AlS4SrV (space group P4/nbm, no. 125); r2SCAN+D3(BJ)-ATM; average volume per atom 24 Å3/atom
O3SiZn (space group R32, no. 155), -0.5% biaxial strain in the (0001) plane; SevenNet-l3i5 (machine-learned potential); average volume per atom 9 Å3/atom [lab value: unstrained O3SiZn (C2/c): volume 11.05 Å³/atom (diffraction)]